ScCrWO6 (space group P321, trigonal) by PBE+U -> formation energy from the elements -2.72 eV per atom
Ta2ZnPb (space group Pmmm, orthorhombic) by PET-OMat-S (machine-learned potential) -> formation energy from the elements 0.43 eV per atom
MgY2Te4 (space group P-6m2, hexagonal) by GGA-PBE -> formation energy from the elements -1.02 eV per atom
VNbO4 (space group P-4m2, tetragonal) by SCAN -> formation energy from the elements -2.79 eV per atom
BaCaHf2O6 (space group Pmm2) by SevenNet-0 (machine-learned potential) -> formation energy from the elements -3.37 eV per atom
NaCd4As3 (space group R-3m, rhombohedral) by PET-OMAD-S (machine-learned potential) -> formation energy from the elements -0.17 eV per atom
zinc blende SiGe by GGA-PBE -> formation energy from the elements 0.03 eV per atom
TlTe (space group I4/mcm, tetragonal) by r²SCAN -> formation energy from the elements -0.29 eV per atom; vs experiment: formation enthalpy -45 kJ/mol (at 298 K, by electromotive force measurements)
BaMnAu2 (space group P4/mmm) by GGA-PBE (remark: doubtful: it includes the strain energy of another functional's geometry) -> formation energy from the elements -0.18 eV per atom
Pt3PdSi4 (space group Pm) by SevenNet-l3i5 (machine-learned potential) -> formation energy from the elements -0.65 eV per atom
Ge2SnSe2Te (space group I4/mmm, tetragonal) by GGA-PBE -> formation energy from the elements -0.22 eV per atom
WGeSi2O8 (space group C2/m, monoclinic) by GGA-PBE -> formation energy from the elements -1.97 eV per atom
MoNb4N5 (space group Immm, orthorhombic) by PET-MAD-S 1.6 (machine-learned potential) -> formation energy from the elements -0.96 eV per atom
cubic SrZrO3 (space group Pm-3m, cubic) by GGA-PBEsol -> formation energy from the elements -3.34 eV per atom; vs experiment: SrZrO3 (Pnma): formation enthalpy -1767.3 kJ/mol (298 K)
TaNb5N6 (space group P-6m2, hexagonal) by PET-OMAD-S (machine-learned potential) -> formation energy from the elements -1.35 eV per atom
CuInTe2 (space group C2/m, monoclinic) by PET-OMAD-S (machine-learned potential) -> formation energy from the elements -0.12 eV per atom; vs experiment: CuInTe2 (I-42d): formation enthalpy -107.1 kJ/mol